{"compound": "silver lithium calcium sulfide (AgLiCaS2)", "space_group": "I-4m2", "method": "PET-OMat-S (machine-learned potential)", "remark": "without LO-TO splitting", "top optical phonon [cm-1]": 365}
{"compound": "lead zirconium tin oxide (Pb2ZrSnO6)", "space_group": "Amm2", "system": "(100)-plane biaxial strain: -3%, cell clamped out of plane", "method": "r2SCAN meta-GGA", "calculated band gap [eV]": 3.24}
{"compound": "lead scandium tantalum oxide (Pb2ScTaO6)", "space_group": "P4/mmm", "method": "MACE-MPA-0 (machine-learned potential)", "energy of formation [eV/atom]": -2.48}
{"compound": "bcc K", "method": "DFT (PBEsol)", "density of states within about 0.2 eV of the Fermi level [states/eV per atom]": 0.739, "mean Fermi velocity [10⁵ m/s]": 8.279, "Drude plasma energy (mean over directions) [eV]": 4.234, "resistivity times mean free path, ρλ (mean over directions) [10⁻¹⁶ Ω m²]": 21.73, "experiment": "plasma energy = 3.94 eV (from optical plasma edge, core polarisation neglected)"}
{"compound": "vanadium selenide (VSe2)", "system": "nanosheet, in-plane εxx = εyy = +2%", "method": "DFT (PBEsol)", "net moment [μB/atom]": 0.33}
{"compound": "ordered Sn0.25Si0.75O2", "space_group": "Cmmm", "system": "lattice fixed to that of GeSi3O8", "method": "HSE06@PBE", "calculated smallest direct gap [eV]": 6.173}
{"compound": "ordered Sn0.0625Ge0.5625Si0.375", "space_group": "P3m1", "system": "-0.5% [0001] uniaxial strain", "method": "DFT (PBE)", "mean transverse strain [%]": 0.075}
{"compound": "titanium sulfide (TiS)", "space_group": "P63mc", "method": "r2SCAN meta-GGA", "remark": "doubtful", "density of states within about 0.2 eV of the Fermi level [states/eV per atom]": 0.537}
{"compound": "Zn2SSe", "space_group": "P3m1", "system": "+1% biaxial strain in the (0001) plane", "method": "DFT (PBEsol)", "strain normal to the (0001) plane [%]": -0.636}
{"compound": "Al4Te2SeS", "space_group": "P3m1", "system": "+0.8% biaxial strain in the (0001) plane", "method": "PBE+D3(BJ)", "lowest optical phonon at the zone centre (negative if imaginary) [cm⁻¹]": 23.63}
{"compound": "SnSi7C8", "space_group": "P3m1", "system": "+1.6% biaxial strain in the (0001) plane", "method": "HSE06@PBE", "calculated band gap [eV]": 1.99}
{"compound": "titanium niobium nitride (TiNb2N3)", "space_group": "Immm", "method": "r2SCAN meta-GGA", "volume [Å³/atom]": 10.3}
{"compound": "ZrSi3C4", "space_group": "P3m1", "method": "PET-OMAD-S (machine-learned potential)", "volume [Å³/atom]": 11.7}
{"compound": "MgZnO2", "space_group": "R-3m", "method": "r2SCAN meta-GGA", "energy of formation [eV/atom]": -2.30}
{"compound": "BN", "space_group": "Fmm2", "system": "(010)-plane biaxial strain: +4.5%, cell clamped out of plane", "method": "rev-vdW-DF2", "lowest optical phonon at the zone centre (negative if imaginary) [cm⁻¹]": 749.5}
{"compound": "HfSiC2", "space_group": "P3m1", "system": "-0.5% (11-20) biaxial strain", "method": "optB88-vdW", "calculated smallest direct gap [eV]": 0.983}
{"compound": "MgCd2HgTe4", "space_group": "Pm", "system": "-2.25% uniaxial strain along [010]", "method": "HSE06@PBE", "calculated smallest direct gap [eV]": 1.361}
{"compound": "ordered Sc0.5Al0.5N", "space_group": "R-3m", "system": "ordered, space group R-3m, 38% unlike pairs", "method": "DFT (PBEsol)", "volume [Å³/atom]": 9.7}
{"compound": "ordered Ta0.5Nb0.5P", "space_group": "P-6m2", "method": "r2SCAN meta-GGA", "lowest optical phonon at the zone centre (negative if imaginary) [cm⁻¹]": 186.5}
{"compound": "VGeSi", "space_group": "Fdd2", "method": "r2SCAN meta-GGA", "longest distance from Ge to its first shell of neighbours [Å]": 2.800}
{"compound": "AlTaO4", "space_group": "Cmmm", "method": "HSEsol", "calculated band gap [eV]": 3.31}
{"compound": "Li4PbSe2I2", "space_group": "P4/mmm", "method": "DFT (PBEsol)", "calculated band gap [eV]": 0.79}
{"compound": "barium yttrium manganese oxide (BaYMn2O5)", "space_group": "P4/mmm", "system": "+1.2% [001] uniaxial strain", "method": "DFT (PBEsol)", "remark": "not the ground state", "net moment [μB/atom]": 0.90, "experiment": "unstrained BaYMn2O5 (P4/nmm): saturation moment per atom = 0.1056 μB (powder, magnetization)"}
{"compound": "2H-WSe2", "space_group": "P63/mmc", "system": "+3% [11-20] uniaxial strain", "method": "PBE0", "calculated band gap [eV]": 2.00, "experiment": "unstrained WSe2 (P63/mmc): band gap = 1.16 eV (single crystal, indirect, photocurrent spectroscopy)"}